Computed values

Calculations on 2H-tungsten disulfide with DFT (r2SCAN) yield a density-of-states mass of the electrons of 1.78 mₑ, an electron mass in the lightest direction of 0.51 mₑ, an electron mass in the heaviest direction of 0.58 mₑ, an electrons' distance to the next band at their edge of 0.84 eV, a density-of-states mass of the holes of 0.67 mₑ and a hole mass in the lightest direction of 0.63 mₑ. Experiment gives WS2 (single layer, P63/mmc) a hole mass of 0.39 m_e (monolayer, film, 300 K, parabolic fit of ARPES bands).
Calculations on orthorhombic Ca₂Ga₂O₅ [Ima2] with DFT (r2SCAN) yield a density-of-states mass of the electrons of 0.33 mₑ, an electron mass in the lightest direction of 0.32 mₑ, an electron mass in the heaviest direction of 0.36 mₑ, an electrons' distance to the next band at their edge of 2.53 eV, a density-of-states mass of the holes of 3.37 mₑ and a hole mass in the lightest direction of 0.40 mₑ.
With DFT (r2SCAN), we obtain for monoclinic RbAuCl₃ [C2/m] a density-of-states mass of the electrons of 1.39 mₑ, an electron mass in the lightest direction of 0.13 mₑ, an electrons' distance to the next band at their edge of 3.90 eV, a density-of-states mass of the holes of 1.25 mₑ, a hole mass in the lightest direction of 0.33 mₑ and a hole mass in the heaviest direction of 1.96 mₑ.
With r2SCAN+rVV10, we obtain for monoclinic ordered Ga₀.₆Al₀.₄Sb₀.₂As₀.₈ [Cm] a density-of-states mass of the electrons of 0.29 mₑ, an electron mass in the lightest direction of 0.13 mₑ, an electron mass in the heaviest direction of 0.31 mₑ, an electrons' distance to the next band at their edge of 1.01 eV, a density-of-states mass of the holes of 0.77 mₑ and a hole mass in the lightest direction of 0.11 mₑ.
With r2SCAN+rVV10, we obtain for monoclinic MgRhSeCl₃ [P2₁/m] a density-of-states mass of the electrons of 4.06 mₑ, an electron mass in the lightest direction of 0.52 mₑ, an electrons' distance to the next band at their edge of 0.39 eV, a density-of-states mass of the holes of 3.02 mₑ, a hole mass in the lightest direction of 1.94 mₑ and a hole mass in the heaviest direction of 33.5 mₑ.
With r2SCAN+rVV10, we obtain for orthorhombic HgZn₂S₃ [Imm2] a density-of-states mass of the electrons of 0.15 mₑ, an electron mass in the lightest direction of 0.15 mₑ, an electron mass in the heaviest direction of 0.17 mₑ, an electrons' distance to the next band at their edge of 2.77 eV, a density-of-states mass of the holes of 1.03 mₑ and a hole mass in the lightest direction of 0.31 mₑ.
Calculations on orthorhombic LaI₃ (lanthanum iodide) [Cmcm] with r2SCAN+rVV10 yield a density-of-states mass of the electrons of 1.44 mₑ, an electron mass in the lightest direction of 1.30 mₑ, an electron mass in the heaviest direction of 1.52 mₑ, an electrons' distance to the next band at their edge of 0.33 eV, a density-of-states mass of the holes of 0.95 mₑ and a hole mass in the lightest direction of 0.31 mₑ.
Calculations on monoclinic As₅Te₇I [Cm] with r2SCAN+D4 yield a density-of-states mass of the electrons of 0.48 mₑ, an electrons' least distance to the next band, among the states near their edge of 0.06 eV, an electron mass in the lightest direction of 0.12 mₑ, an electron mass in the heaviest direction of 0.78 mₑ, an electrons' distance to the next band at their edge of 0.55 eV and a density-of-states mass of the holes of 1.41 mₑ.
With r2SCAN+D4, we obtain for Ge2Te3Br4 [P-3m1] a density-of-states mass of the electrons of 0.41 mₑ, an electrons' least distance to the next band, among the states near their edge of 0.03 eV, an electron mass in the lightest direction of 0.27 mₑ, an electron mass in the heaviest direction of 1.65 mₑ, an electrons' distance to the next band at their edge of 0.17 eV and a density-of-states mass of the holes of 3.89 mₑ.
Calculations on PoO2 [P-3m1] with r2SCAN+D4 yield a density-of-states mass of the electrons of 1.12 mₑ, an electrons' least distance to the next band, among the states near their edge of 3.72 eV, an electron mass in the lightest direction of 0.68 mₑ, an electron mass in the heaviest direction of 3.16 mₑ, an electrons' distance to the next band at their edge of 3.84 eV and a density-of-states mass of the holes of 2.45 mₑ.
With DFT (r2SCAN), we obtain for monoclinic TlPb₂Nb₃O₁₀ [C2/m] a density-of-states mass of the electrons of 1.92 mₑ, an electron mass in the lightest direction of 1.78 mₑ, an electron mass in the heaviest direction of 2.76 mₑ, an electrons' distance to the next band at their edge of 0.02 eV, a density-of-states mass of the holes of 2.78 mₑ and a hole mass in the lightest direction of 2.71 mₑ.
With r2SCAN+rVV10, we obtain for tetragonal Ag₃GaTe₂I₂ [P4̄m2] a density-of-states mass of the electrons of 0.15 mₑ, an electron mass in the lightest direction of 0.14 mₑ, an electron mass in the heaviest direction of 0.23 mₑ, an electrons' distance to the next band at their edge of 1.41 eV, a density-of-states mass of the holes of 1.93 mₑ and a hole mass in the lightest direction of 0.71 mₑ.